Simulation summary

Compound	Space group	Functional	Remark	Formation energy per atom [eV per atom]	experimental value
CaB$_{3}$O$_{3}$(OH)$_{5}$·4H$_{2}$O	No. 14	vdW-DF2	-	-1.59	-
bromargyrite (silver bromide)	-	vdW-DF2	-	-0.46	formation enthalpy = -0.516 eV/atom (298 K)
Cs$_{2}$PdSe$_{8}$	No. 142	optB86b-vdW	-	-0.50	-
ScAu2	I4/mmm	RPBE	-	-0.81	formation enthalpy = -250.2 kJ/mol (high-temperature direct synthesis calorimetry)
SrFe$_{2}$As$_{2}$ (Sr-122)	No. 139	r²SCAN0	-	-0.80	-
inverse spinel cobalt gallate	No. 74	vdW-DF2	-	-1.67	-
beta-GaS	P63/mmc	RPBE	it relaxed far from the starting structure	-0.64	formation enthalpy = -209.3 kJ/mol (298 K)
ZrI$_{3}$ (zirconium triiodide)	No. 59	revPBE	it relaxed far from the starting structure	-1.00	ZrI3 (phase not stated): formation enthalpy = -397.48 kJ/mol (298 K)
Co2B	I4/mcm	PBEsol	-	-0.31	-
K$_{2}$Hg$_{3}$Sn$_{2}$S$_{8}$	No. 41	BEEF-vdW	-	-0.52	-
paraelectric antimony sulfoiodide	-	PBEsol	-	-0.34	SbSI (phase not stated): formation enthalpy = -25.4 kcal/mol (vapour pressure measurement)
C15 LaPt2	Fd-3m	HSE06	-	-1.21	-
orthorhombic silicon diselenide	-	r²SCAN	-	-0.52	formation enthalpy = -180 kJ/mol (298 K, thermochemical tables)
LiSrBO$_{3}$	No. 14	rVV10	-	-2.82	-
NaCaB$_{5}$O$_{6}$(OH)$_{6}$·5H$_{2}$O	No. 2	PBE	-	-1.64	-
Na2WO4	Fd-3m	PET-OMATPES (a learned potential that was trained on r²SCAN), at its own relaxed structure and not DFT's	-	-2.31	formation enthalpy = -1546.8 kJ/mol (cubic, 298 K)